Computed values

Compound  Space group  Case  Method  Remark  Result  experiment
YPt5  F-43m  on the lattice of YAu5  WC  -  electronic DOS in a window of about ±0.2 eV centered on the Fermi energy 1.038 states/eV per atom  -
monoclinic Na2NiO4Zn  P2/m, #10  -  r2SCAN  -  ΔE_f -1.42 eV atom⁻¹  -
Mo3Au2  I4/mmm  -  optB86b-vdW  -  electronic DOS in a window of about ±0.2 eV centered on the Fermi energy 0.779 states/eV per atom  -
antiperovskite Co3NPd  -  -  r2SCAN  -  electronic DOS in a window of about ±0.2 eV centered on the Fermi energy 0.671 states/eV per atom; degree of spin polarisation around E_F -78.97 %; largest local spin magnetic moment μ_spin 1.796 μB  Co3NPd (Pm-3m): ordered moment = 1.2 μB (film, for Co, magnetometry)
orthorhombic Co2Lu2Mn  Immm, #71  fixed Y2MnCo2 cell  PBEsol  -  total magnetic moment per atom 0.64 μ_B/atom  -
monoclinic AgCd2InS4  Cm, #8  fixed Mg2AgInS4 cell  HSE06  -  calculated energy gap 1.39 eV  -
tetragonal AgGa2Lu3  P4/mmm, #123  -  HSE06  -  volume per atom 22.0 A^3/atom  -
rhombohedral BeBi2K4  R-3m, #166  -  r2SCAN  -  highest Γ-point phonon frequency of the simulation cell 665.3 cm^-1  -
orthorhombic Co2Ta  Cmmm, #65  -  AM05  doubtful: it includes the strain energy of another functional's geometry  ΔE_f -0.26 eV atom⁻¹  -
Mo5S2Se6Te2  P3m1  on the lattice of Hf5S2Se6Te2  rVV10  doubtful  mean distance to the closest neighbouring atom 2.631 angstrom  -
tetragonal CdCu2Zn4  I4/mmm, #139  -  vdW-DF2  -  electronic DOS in a window of about ±0.2 eV centered on the Fermi energy 0.355 states/eV per atom  -
trigonal CdCl6RhTl  P312, #149  -  r2SCANh  -  calculated energy gap 2.93 eV  -
orthorhombic CaO3Zr  Cmcm, #63  -  PBEsol  -  Debye temperature from elastic wave velocities 541.6 K  -
hexagonal RhTe2Ti6  P-62m, #189  -  WC  -  calculated energy gap 0.00 eV  -
tetragonal Al5AsP4  I-4m2, #119  -  PBEsol  -  hole eff. mass (directional harmonic avg.) 0.346 m₀; arithmetic mean of the Voigt and Reuss shear moduli 44.39 GPa; isotropic Young's modulus in the Voigt–Reuss–Hill (VRH) scheme 113.2 GPa; elastic stiffness coefficient c11 152.0 GPa; elastic stiffness coefficient c12 36.06 GPa  -
V5Mo  Cmmm  -  LDA (VWN)  -  electronic DOS in a window of about ±0.2 eV centered on the Fermi energy 1.436 states/eV per atom  -